CsAgS [P4/nmm]; MACE-MPA-0 (machine-learned potential); minimum optical phonon frequency ω_min at the Γ point (imaginary modes negative) 35.62 cm⁻¹
Ti₃VCr₂N₆ [C2/m]; DFT (r2SCAN); density of states within about 0.4 eV of the Fermi energy 0.425 states/eV per atom; degree of spin polarisation around EF 8.40 %; maximum zone-centre phonon frequency ω_max of the modelled cell 637.1 cm⁻¹; largest local magnetic moment (spin contribution) 2.397 Bohr magnetons
MgCdTe₂ [Pmc2₁]; PET-OMAD-S (machine-learned potential); formation energy -0.60 eV atom⁻¹
CsTlIn₂Cl₄ [P2/m]; DFT (r2SCAN) (remark: doubtful); hole effective mass mh* harmonically averaged over directions 1.495 m₀
TlSiS₃ [P3̄1m], +1.5% biaxial (0001) strain at constant perpendicular cell length; vdW-DF3-opt1; minimum optical phonon frequency ω_min at the Γ point (imaginary modes negative) 25.57 cm⁻¹
V₂Se [P4/nmm]; rVV10; minimum optical phonon frequency ω_min at the Γ point (imaginary modes negative) 43.47 cm⁻¹
HfTa₃Nb₂Au₂ [I4mm]; DFT-LDA (remark: doubtful: it includes the strain energy of another functional's geometry); formation energy -0.12 eV atom⁻¹
half-Heusler TiIrSb [F-43m], at 2 GPa; rSCAN; calculated Eg^dir 1.975 eV; vs measured: TiIrSb (F-43m) at ambient pressure: smallest direct gap = 2.4 eV (powder, diffuse reflectance)
BaTiF6 [R-3m], +1.2% uniaxial strain along [11-20]; DFT (r2SCAN); energy relative to the unstrained structure 0.513 meV atom⁻¹; uniaxial stress (tension positive) 0.931 GPa
spinel MgAl₂Se₄; SCAN; electron effective mass m* 0.36 m₀
Fe₃Ge [Pm3̄m]; DFT (PBEsol); volume 11.5 A^3/atom; vs measured: Fe3Ge (P63/mmc): volume = 12.21 Å³/atom (diffraction)
CuAl₇ [Fm3̄m], at the lattice parameters of AgAl₇; DFT (PBEsol) (remark: doubtful); density of states within about 0.2 eV of the Fermi energy 0.330 states/eV per atom
LiNiP [P4/nmm], at the lattice parameters of RhNiP; DFT (r2SCAN); ab-plane electron-phonon resistivity at room temperature 20.00 μΩ cm; phonon-limited electrical resistivity ρc at room temperature 29.51 μΩ cm; electron-phonon interaction constant lambda 0.521; electron mean free path at room temperature 3.976 nm
Rh₂Co₃Ni [C2/m], -1% axial strain in the [001] direction; DFT (r2SCAN); distance from rhodium to the furthest atom in its first coordination sphere 2.670 Å; avg. transverse strain εT 0.354 %
Mg₃Au₃Ge [R3̄m]; DFT (r2SCAN); volume 19.3 A^3/atom
Ba₄Hf₃O₁₀ [I4/mmm], at 8 GPa; DFT (PBEsol); static dielectric constant κ 31.7